First-principles data

With OFR2, we obtain for CoLuC2 (Amm2, #38) a cell volume per atom of 11.2 Å^3/atom.
Calculations on AlLiSi2O6 (C2/c, #15) with DFT (LDA) yield a cell volume per atom of 9.5 Å^3/atom. Experiment gives it a volume of 9.76 Å³/atom (298 K, diffraction).
With MS2, we obtain for titanium(III) oxychloride (Pmmn, #59) a cell volume per atom of 18.1 Å^3/atom. In experiments on TiOCl (Pmmn), the volume is 17.14 Å³/atom (diffraction).
Calculations on tephroite (manganese(II) orthosilicate) with r2SCAN+D3 (remark: D3 may have made this false) yield a cell volume per atom of 11.4 Å^3/atom. In experiments on it, the volume is 11.62 Å³/atom (diffraction).
With LAK, we obtain for Heusler AlTiCo2 a cell volume per atom of 13.0 Å^3/atom.
With DFT-r2SCAN, we obtain for senarmontite (diantimony trioxide) a cell volume per atom of 18.0 Å^3/atom. Experimentally, it has a volume of 17.17 Å³/atom (diffraction).
With SCAN, we obtain for half-Heusler PdErSb a cell volume per atom of 22.5 Å^3/atom.
With DFT-r2SCAN, we obtain for BiMg2VO6 (Pnma) a cell volume per atom of 13.2 Å^3/atom.
With HSE06+D3, we obtain for A15 trichromium silicide a cell volume per atom of 13.8 Å^3/atom. Measurements on it find a volume of 11.81 Å³/atom (diffraction).
Calculations on C15 Rh2Sm with r2SCAN+rVV10 yield a cell volume per atom of 17.7 Å^3/atom. Measurements on it find a volume of 17.86 Å³/atom (diffraction).
With r2SCAN+rVV10, we obtain for perovskite samarium scandate a cell volume per atom of 12.6 Å^3/atom. Measurements on it find a volume of 12.70 Å³/atom (diffraction).
With AM05, we obtain for AgCs2F4 (Cmce, #64) a cell volume per atom of 21.8 Å^3/atom. Measurements on AgCs2F4 (I4/mmm) find a volume of 21.27 Å³/atom (diffraction).